DFT results

compound, space group, system, method, remark, result, measured
SnGePCl, -, sheet, DFT (PBEsol), -, lattice parameter a 3.879 Å; cell length b 4.720 Å; ⟨dNN⟩ 2.495 Å; height difference Δz between the highest and lowest atoms 8.286 Å; shortest center-to-vertex distance in the Ge coordination polyhedron 2.433 Å; longest center-to-vertex distance in the Ge coordination polyhedron 2.543 Å, -
VGa3, "Pm-3n, cubic", -, MACE-MPA-0 (machine-learned potential), not the ground state, atomic volume 15.6 A^3/atom, -
Ga4TeSe2S, "P3m1, trigonal", -0.5% axial strain in the [11-20] direction, PBE+D3(BJ), -, calculated bandgap 0.33 eV, -
AlBN2, "Pmc2_1, orthorhombic", +3% axial strain in the [100] direction, DFT (PBE), doubtful, electron band mass 0.50 mₑ, -
1T-PtTe2, -, (10-10)-plane biaxial strain: -1%, MACE-MPA-0 (machine-learned potential), -, atomic volume 25.8 A^3/atom, unstrained PtTe2 (P-3m1): volume = 24.43 Å³/atom (diffraction)
ScBi2FeO6, R3, +2% biaxial strain in the (0001) plane, DFT (r2SCAN), not the ground state, maximum local spin moment 3.865 μ_B, -
In2CrO6, P-31m, -1.5% uniaxial strain along [0001], DFT (PBEsol), -, lowest zone-centre optic mode frequency (negative when imaginary) -139.8 cm-1, -
Sr2HfZrN4, "C2/m, monoclinic", +4.5% axial strain in the [100] direction, vdW-DF-C09, -, elastic strain energy 28.12 meV/atom; uniaxial stress (tension positive) 13.95 GPa, -
Co3S4, Fd-3m, -, RPBE, without LO-TO splitting, highest Γ-point phonon frequency 394 cm-1, "Co3S4 (cubic thiospinel, Fd-3m): highest zone-centre phonon = 389 cm⁻¹ (film, Raman spectroscopy)"
La2YScO6, "Amm2, orthorhombic", pressure: 5 GPa, DFT (r2SCAN), -, electron band mass 1.04 mₑ, -
RuCoPtSi6, "Imm2, orthorhombic", -, DFT (PBEsol), -, density of states N(E) averaged over approximately EF ± 0.2 eV 0.371 states/eV per atom, -
InAlN2, P3m1, +0.5% biaxial strain in the (0001) plane, AM05, doubtful, average high-frequency dielectric constant 6.502; polarization-averaged long-wavelength refractive index 2.550, -
LuVGe4, F222, -, DFT (PBEsol), -, atomic volume 16.6 A^3/atom, -
BiOF, "R-3m, rhombohedral", (0001)-plane biaxial strain: -1.2%, DFT (PBEsol), -, lattice strain perpendicular to the (0001) planes 1.323 %, -
HfZrO4, "Pban, orthorhombic", -, DFT (PBE), -, atomic volume 11.4 A^3/atom, -
GeTe, "P6_3mc, hexagonal", -, rev-vdW-DF2, -, atomic volume 35.8 A^3/atom, GeTe (Fm-3m): volume = 26.81 Å³/atom (diffraction)